Calculated properties

Compound; Space group; System; Method; Remark; Result; experiment
Ti4Rh5Ni; P4/mmm; -; DFT (PBEsol); -; "crystallographic density D_x 9.083 g/cm3; mean nearest-neighbour (NN) spacing 2.596 Å; cell parameter a 3.124 Å; c lattice constant 14.33 Å; ⟨d⟩ from the Rh site to its 14 NNs 2.808 Å"; -
tetragonal BaGa2ZrO6; P4/mmm; -; DFT (r2SCAN); -; "crystallographic density D_x 6.784 g/cm3; mean nearest-neighbour (NN) spacing 2.060 Å; cell parameter a 3.835 Å; c lattice constant 7.722 Å; ⟨d⟩ from the Ga site to its 6 NNs 1.936 Å"; -
NiSi; Fm-3m; -; DFT (PBE); -; "crystallographic density D_x 5.409 g/cm3; mean nearest-neighbour (NN) spacing 2.371 Å; cell parameter a 4.741 Å; shortest Ni–X distance (X any atom) 2.371 Å"; NiSi (B31 (MnP type), Pnma): density 5.86 g/cm³
tetragonal indium arsenide (InAs); P4/nmm; -; PBE+D3(BJ); -; "crystallographic density D_x 6.723 g/cm3; mean nearest-neighbour (NN) spacing 2.799 Å; cell parameter a 4.599 Å; c lattice constant 4.431 Å; ⟨d⟩ from the As site to its 4 NNs 2.799 Å"; InAs (phase not stated): density 5.67 g/cm³ (single crystal, 4 K)
orthorhombic lithium thiophosphate (Li3PS4); Pmn2_1; -; DFT (PBEsol); -; "crystallographic density D_x 1.938 g/cm3; mean nearest-neighbour (NN) spacing 2.175 Å; cell parameter a 7.684 Å; b-axis lattice constant 6.542 Å; c lattice constant 6.137 Å; ⟨d⟩ from the Li site to its 4 NNs 2.428 Å"; a = 7.756, b = 6.563, c = 6.136 Å (298 K, time-of-flight neutron powder diffraction, on the paper's own axes)
rhombohedral AgTiS2; R3m; -; DFT (PBE); -; "crystallographic density D_x 5.132 g/cm3; mean nearest-neighbour (NN) spacing 2.540 Å; cell parameter a 3.433 Å; c lattice constant 20.91 Å; ⟨d⟩ from the Ti site to its 6 NNs 2.466 Å"; -
tetragonal Pb2HfRuO6; I4mm; -; DFT (PBEsol); -; "crystallographic density D_x 10.11 g/cm3; mean nearest-neighbour (NN) spacing 2.113 Å; cell parameter a 5.684 Å; c lattice constant 8.030 Å; ⟨d⟩ from the Ru site to its 6 NNs 1.967 Å"; -
VSnSe4; P3m1; -; PBE+D3(BJ); -; "crystallographic density D_x 5.951 g/cm3; mean nearest-neighbour (NN) spacing 2.610 Å; cell parameter a 3.642 Å; c lattice constant 11.79 Å; ⟨d⟩ from the Se site to its 3 NNs 2.611 Å"; -
cubic BaSrMn2O6; Fm-3m; -; DFT (PBE); not the ground state; "crystallographic density D_x 6.033 g/cm3; mean nearest-neighbour (NN) spacing 2.111 Å; cell parameter a 7.799 Å; ⟨d⟩ from the Mn site to its 6 NNs 1.950 Å"; -
rhombohedral ScGa2AlO6; R-3; R-3 order with 100% unlike pairs; DFT (PBE); -; "crystallographic density D_x 4.990 g/cm3; mean nearest-neighbour (NN) spacing 1.944 Å; cell parameter a 5.090 Å; c lattice constant 27.35 Å"; -
inverse perovskite La3InN; -; +1.2% biaxial strain in the (001) plane; DFT (PBEsol); -; "crystallographic density D_x 6.854 g/cm3; mean nearest-neighbour (NN) spacing 2.750 Å; minimum distance from In to its nearest neighbors 3.592 Å; longest In bond length in the first coordination shell 3.624 Å; strain perpendicular to the (001) plane -0.597 %"; unstrained La3InN (cubic, Pm-3m): density 6.821 g/cm³ (calculated from X-ray lattice parameter)
orthorhombic Li2BiSbO4; Pmma; -; DFT (r2SCAN); -; "crystallographic density D_x 6.440 g/cm3; mean nearest-neighbour (NN) spacing 2.139 Å; cell parameter a 4.401 Å; b-axis lattice constant 4.281 Å; c lattice constant 11.18 Å; ⟨d⟩ from the O site to its 6 NNs 2.323 Å"; -